First-principles data

## rhombohedral iron sesquioxide (10-11) in R-3c, #167, 5.8 Å slab
vdW-DF-C09 results
density of states within about 0.2 eV of the Fermi level: 0.800 states/eV per atom
spin polarisation near the Fermi level: -47.64 %
largest spin moment on one atom: 2.426 μB

## Ga4Al2AsP5 in P1
r²SCAN results
formation energy: -0.6 eV per atom

## trigonal TiW3Al2C2 in P3m1, #156, Mo replacing W (Mo_W) (site 2 of 3), 1 out of 12
MACE-MPA-0 (machine-learned potential) results
substitution energy: -0.4 eV

## 1T-hafnium disulphide in P-3m1, #164, +1.6% biaxial strain in the (0001) plane
r²SCAN+rVV10 results
calculated widest gap near the Fermi level: 1.252 eV
calculated gap between filled and empty levels: 1.252 eV
expt.: unstrained HfS2 (P-3m1): band gap = 1.96 eV

## rock-salt barium monoselenide (001), 16.4 Å slab
HSE06+D3(BJ) results
electron affinity: 2.1 eV
expt.: BaSe (cubic, Fm-3m): electron affinity = 0.95 eV (298 K)

## boron nitride, (110) film, ~9 Å thick
HSE06@PBE results
calculated smallest direct gap: 4.235 eV

## tetragonal RbMnSb in P4/nmm, #129, -1.5% biaxial strain in the (001) plane, indexed on the ordered cell
BLYP results
largest spin moment on one atom: 3.780 μB
expt.: unstrained RbMnSb (P4/nmm): ordered moment = 4.22 μB (for Mn, at 9.9 K, by neutron diffraction)

## ScGaO3 in C2/m, (100) surface, 12.5 Å film
LDA results
ionization energy: 6.9 eV

## trigonal WMoS3Te in P3m1, #156, neutral W on the Mo site (W_Mo) (site 2 of 2), 48-atom supercell, elemental reference states
PET-OMat-S (machine-learned potential) results
remark: doubtful: it includes the strain energy of another functional's geometry
formation energy: 0.2 eV

## zinc-blende scandium mononitride (110), 10.3 Å slab
r²SCAN results
surface energy: 1.7 J/m²

## hexagonal BiTaN2S in P-6m2, #187
LAK results
density of states within about 0.4 eV of the Fermi level: 0.109 states/eV per atom

## rhombohedral PbSnSSe (11-20) in R3m, #160, 4.2 Å slab
vdW-DF-cx results
electron affinity: 3.5 eV